{"compound": "SbF3 (antimony trifluoride)", "space_group": "R-3, rhombohedral", "experiment": "SbF3 (Ama2): volume 16.76 Å³/atom (diffraction)", "method": "HSE06+D3", "volume per atom [A^3/atom]": 17.1}
{"compound": "LiAlS2 (lithium aluminum disulfide)", "space_group": "P-4m2, tetragonal", "method": "HSEsol", "volume per atom [A^3/atom]": 19.1}